We ran r²SCAN on ordered CsNa1.5Li0.5As0.5P0.5 in #6 and found that its volume per atom is 31.3 A^3/atom.

When SiC (8-layer polytype, P63mc) at ambient pressure is measured, the volume is 10.34 Å³/atom (diffraction). We ran r²SCAN on 8H-SiC in P63mc (at 6 GPa) and found that its volume per atom is 10.1 A^3/atom.